Within HSEsol, Cs4Sb2Br3Cl9 (R3m) is found to have a volume of 32.3 Å³ per atom.

Within DFT-r2SCAN, NaCa2YPb2 (P-4m2) is found to have a magnetic moment of 0.00 μB per atom.

Within DFT-r2SCAN, KNaO2 (I4122) is found to have a volume of 18.6 Å³ per atom.

YAc3Te6 (R-3c) was studied in r2SCAN+D4, where its magnetic moment equals 0.00 μB per atom.

Mn2CrO6 (P42/mnm) was studied in DFT-r2SCAN (remark: the magnetic order is undecided), where its largest atomic moment equals 2.40 μB, its magnetisation equals 0.00 T and its lead of parallel spins over the best other order equals -35 meV per magnetic atom.

lithium metaborate (Pnma) was studied in DFT-HSE06, where its calculated band gap equals 7.36 eV. Measurements on LiBO2 (P21/c) find an optical gap of 7.56 eV (vacuum-UV transmission cutoff).

sodium tetrafluoroscandate (P3) was studied in DFT-r2SCAN, where its density equals 3.78 g/cm³ and its cohesive energy equals 5.25 eV/atom.

CsCuF3 (Pbcn) (compare: structure) was studied in RPBE, where its volume in RPBE equals 22.87 Å³ per atom, its formation energy in RPBE equals -2.001 eV per atom and its largest moment on an atom in RPBE equals 0.69 μB.

Within r2SCAN+rVV10, AlSi2As (I-42d) is found to have a magnetic moment of 0.00 μB per atom.

Within DFT-r2SCAN, SbSeI (F-43m) is found to have a formation energy of -0.34 eV per atom. In experiments on SbSeI (Pnma), the formation enthalpy is -77.31 kJ/mol, or -0.2671 eV/atom (powder, 298 K, electromotive force).

TaPtSi (P21/m) was studied in DFT-PBE, where its formation energy equals -0.68 eV per atom.

vanadium trichloride (R-3c) was studied in r2SCAN+rVV10, where its formation energy equals -1.63 eV per atom. Experimentally, VCl3 (R-3) has a formation enthalpy of -580.7 kJ/mol (298 K).